DFT results

| compound | space group | case | functional | result | experiment |
|---|---|---|---|---|---|
| Sc2Ge2Te5 | P-3m1 | - | rev-vdW-DF2 | volume 28.5 Å³/atom | - |
| MoB-type WB | - | (001)-plane biaxial strain: -1% | DFT (LDA) | volume 10.0 Å³/atom | unstrained WB (I41/amd): volume 10.27 Å³/atom (diffraction) |
| ZrCo6Ge3Si3 | No. 187 | - | DFT-r2SCAN | lattice constant a 4.944 Å; lattice constant c 7.601 Å; density 7.708 g/cm³; mean distance to the nearest neighbour 2.378 Å; shortest distance from Zr to its first shell of neighbours 2.610 Å; longest distance from Zr to its first shell of neighbours 3.143 Å | - |
| α-ScHO2 | No. 62 | - | PBE0 | calculated band gap 7.30 eV | - |